Calculated properties

GGA-PBEsol gives ZrPdSn (Pnma) a density of 9.112 g/cm³, a mean distance to the nearest neighbour of 2.752 Å, a lattice constant a of 6.488 Å, a lattice constant b of 4.523 Å, a lattice constant c of 7.859 Å and a mean distance from the Pd site to its 10 nearest neighbours of 2.930 Å. Experimentally, ZrPdSn (AgAsMg type, F-43m) has a density of 8.32 g/cm³ (powder, X-ray density). r²SCAN gives cubic Ag4CdO8Zn (F-43m, cubic) a density of 6.700 g/cm³, a mean distance to the nearest neighbour of 2.100 Å, a lattice constant a of 9.008 Å and a mean distance from the Ag site to its 6 nearest neighbours of 2.171 Å. r²SCAN gives monoclinic Mn3O8W (P2, monoclinic) (remark: not the ground state) a density of 6.495 g/cm³, a mean distance to the nearest neighbour of 1.905 Å, a lattice constant a of 4.500 Å, a lattice constant b of 5.514 Å, a lattice constant c of 4.912 Å and a β of the conventional cell of 91.00 °. GGA-PBEsol predicts that GdSn3 (Pm-3m) (remark: not the ground state) has a density of 8.491 g/cm³, a mean distance to the nearest neighbour of 3.286 Å, a lattice constant a of 4.648 Å and a mean distance from the Gd site to its 12 nearest neighbours of 3.286 Å. In experiments on it, a = 4.678 Å (experimental value quoted from Iandelli and Palenzona). r²SCAN predicts that triclinic B2CrV (P-1, triclinic) has a density of 6.019 g/cm³, a mean distance to the nearest neighbour of 1.972 Å, a lattice constant a of 4.216 Å, a lattice constant b of 5.948 Å and a lattice constant c of 6.567 Å. r²SCAN predicts that CuAu-ordered Ga2PAs (P-4m2) has a density of 4.750 g/cm³, a mean distance to the nearest neighbour of 2.392 Å, a lattice constant a of 3.928 Å, a lattice constant c of 5.557 Å and a mean distance from the Ga site to its 4 nearest neighbours of 2.406 Å. r2SCAN+rVV10 predicts that orthorhombic BGaN2 (Aem2, orthorhombic) has a density of 4.232 g/cm³, a mean distance to the nearest neighbour of 1.552 Å, a lattice constant a of 5.811 Å, a lattice constant b of 6.116 Å, a lattice constant c of 4.792 Å and a mean distance from the Ga site to its 3 nearest neighbours of 1.838 Å. r²SCAN predicts that trigonal BIn2N3 (P3m1, trigonal) has a density of 6.288 g/cm³, a mean distance to the nearest neighbour of 1.858 Å, a lattice constant a of 3.266 Å, a lattice constant c of 16.15 Å and a mean distance from the B site to its 4 nearest neighbours of 1.834 Å. r²SCAN gives orthorhombic S2ScSr (Imma, orthorhombic) (P-1 order) a density of 3.691 g/cm³, a mean distance to the nearest neighbour of 2.737 Å, a lattice constant a of 7.888 Å, a lattice constant b of 11.23 Å and a lattice constant c of 7.993 Å. GGA-PBEsol predicts that monoclinic KLiPb2S3 (Cm, monoclinic) has a density of 4.340 g/cm³, a mean distance to the nearest neighbour of 2.590 Å, a lattice constant a of 13.77 Å, a lattice constant b of 4.203 Å, a β of the conventional cell of 106.9 ° and a mean distance from the K site to its 4 nearest neighbours of 3.042 Å. r²SCAN gives orthorhombic MoN2Ti (Pmm2, orthorhombic) a density of 7.266 g/cm³, a mean distance to the nearest neighbour of 2.146 Å, a lattice constant a of 2.771 Å, a lattice constant b of 2.866 Å, a lattice constant c of 4.945 Å and a mean distance from the Ti site to its 6 nearest neighbours of 2.149 Å. r²SCAN gives orthorhombic CrHf4Ti (Amm2, orthorhombic) a density of 11.49 g/cm³, a mean distance to the nearest neighbour of 2.793 Å, a lattice constant a of 3.270 Å, a lattice constant b of 4.821 Å, a lattice constant c of 14.92 Å and a mean distance from the Cr site to its 8 nearest neighbours of 2.766 Å. r²SCAN predicts that trigonal AgF6LiNa (P-31c, trigonal) has a density of 3.699 g/cm³, a mean distance to the nearest neighbour of 2.019 Å, a lattice constant a of 5.176 Å, a lattice constant c of 9.744 Å and a mean distance from the Ag site to its 6 nearest neighbours of 1.984 Å. GGA-PBEsol predicts that hexagonal AgGdIn (P-62m, hexagonal) has a density of 9.180 g/cm³, a mean distance to the nearest neighbour of 2.925 Å, a lattice constant a of 7.679 Å, a lattice constant c of 4.038 Å and a mean distance from the Ag site to its 9 nearest neighbours of 2.989 Å. r²SCAN predicts that tetragonal Fe2NiSn (P4/mmm, tetragonal) has a density of 8.809 g/cm³, a mean distance to the nearest neighbour of 2.589 Å, a lattice constant a of 3.662 Å, a lattice constant c of 4.064 Å and a mean distance from the Fe site to its 12 nearest neighbours of 2.687 Å. r²SCAN predicts that rhombohedral Al4NiSn2Y (R-3m, rhombohedral) has a density of 4.878 g/cm³, a mean distance to the nearest neighbour of 2.570 Å, a lattice constant a of 4.223 Å, a lattice constant c of 32.60 Å and a mean distance from the Sn site to its 7 nearest neighbours of 2.906 Å. r²SCAN gives monoclinic ScW5 (C2/m, monoclinic) a density of 16.21 g/cm³, a mean distance to the nearest neighbour of 2.725 Å, a lattice constant a of 10.20 Å, a lattice constant b of 3.181 Å, a lattice constant c of 6.424 Å and a β of the conventional cell of 108.6 °. r²SCAN gives tetragonal Al4B2P3Sb3 (P-4m2, tetragonal) a density of 3.828 g/cm³, a mean distance to the nearest neighbour of 2.324 Å, a lattice constant a of 3.864 Å, a lattice constant c of 17.07 Å and a mean distance from the B site to its 4 nearest neighbours of 2.264 Å. r²SCAN predicts that orthorhombic AlCuPt2 (Pmmm, orthorhombic) has a density of 14.51 g/cm³, a mean distance to the nearest neighbour of 2.633 Å, a lattice constant a of 2.842 Å, a lattice constant b of 3.422 Å, a lattice constant c of 5.654 Å and a shortest distance from Pt to another atom of 2.631 Å. r²SCAN predicts that orthorhombic PtSeTe (Pmn21, orthorhombic) has a density of 9.486 g/cm³, a mean distance to the nearest neighbour of 2.618 Å, a lattice constant a of 4.017 Å, a lattice constant b of 5.587 Å, a lattice constant c of 6.267 Å and a mean distance from the Pt site to its 6 nearest neighbours of 2.640 Å. r²SCAN gives LaAuSnS3 (Cmcm) a density of 5.786 g/cm³, a mean distance to the nearest neighbour of 2.539 Å, a lattice constant a of 4.304 Å, a lattice constant b of 14.34 Å, a lattice constant c of 10.25 Å and a mean distance from the La site to its 6 nearest neighbours of 2.885 Å. r²SCAN predicts that monoclinic C4Ge3Pb (Pm, monoclinic) has a density of 6.461 g/cm³, a mean distance to the nearest neighbour of 1.864 Å, a lattice constant a of 4.740 Å, a lattice constant b of 2.886 Å, a lattice constant c of 8.975 Å and a β of the conventional cell of 97.85 °. r²SCAN gives orthorhombic Pd2Ru3Sc6 (Immm, orthorhombic) a density of 6.584 g/cm³, a mean distance to the nearest neighbour of 2.766 Å, a lattice constant a of 4.574 Å, a lattice constant b of 6.350 Å, a lattice constant c of 13.65 Å and a mean distance from the Pd site to its 8 nearest neighbours of 2.804 Å. r²SCAN gives tetragonal Co3Nb4PtSi8 (I-42m, tetragonal) a density of 7.149 g/cm³, a mean distance to the nearest neighbour of 2.439 Å, a lattice constant a of 5.100 Å, a lattice constant c of 17.29 Å and a mean distance from the Co site to its 8 nearest neighbours of 2.419 Å. HSE predicts that cubic Pb2ScNbO6 (Fm-3m) has a density of 8.048 g/cm³, a mean distance to the nearest neighbour of 2.164 Å, a lattice constant a of 8.118 Å and a mean distance from the Pb site to its 12 nearest neighbours of 2.871 Å. r²SCAN predicts that cubic AlCr4Mo (F-43m, cubic) has a density of 7.234 g/cm³, a mean distance to the nearest neighbour of 2.511 Å, a lattice constant a of 6.723 Å and a mean distance from the Mo site to its 16 nearest neighbours of 2.818 Å. r²SCAN predicts that monoclinic AlW5 (C2/m, monoclinic) has a density of 16.67 g/cm³, a mean distance to the nearest neighbour of 2.701 Å, a lattice constant a of 9.902 Å, a lattice constant b of 3.159 Å, a lattice constant c of 6.367 Å and a β of the conventional cell of 108.9 °. rVV10 gives monoclinic C6H4FNO (P21, monoclinic) a density of 1.414 g/cm³, a mean distance to the nearest neighbour of 1.180 Å, a lattice constant a of 7.048 Å, a lattice constant b of 3.631 Å, a lattice constant c of 11.92 Å and a β of the conventional cell of 105.7 °. r²SCAN predicts that rhombohedral Mg7S5SeTe (R3m, rhombohedral) has a density of 3.338 g/cm³, a mean distance to the nearest neighbour of 2.654 Å, a lattice constant a of 3.778 Å, a lattice constant c of 64.84 Å and a mean distance from the Mg site to its 6 nearest neighbours of 2.674 Å. GGA-PBEsol predicts that hexagonal MnMoP2 (P63/mmc, hexagonal) has a density of 6.756 g/cm³, a mean distance to the nearest neighbour of 2.329 Å, a lattice constant a of 3.204 Å, a lattice constant c of 11.77 Å and a mean distance from the Mo site to its 6 nearest neighbours of 2.438 Å. r²SCAN predicts that TiRuO4 (C2/m) has a density of 4.767 g/cm³, a mean distance to the nearest neighbour of 1.878 Å, a lattice constant a of 12.40 Å, a lattice constant b of 3.877 Å, a lattice constant c of 6.476 Å and a β of the conventional cell of 107.6 °. r2SCAN+D3(BJ) gives SiP2O6F2 (P-3) a density of 3.027 g/cm³, a mean distance to the nearest neighbour of 1.535 Å, a lattice constant a of 4.728 Å, a lattice constant c of 6.349 Å and a mean distance from the Si site to its 6 nearest neighbours of 1.761 Å.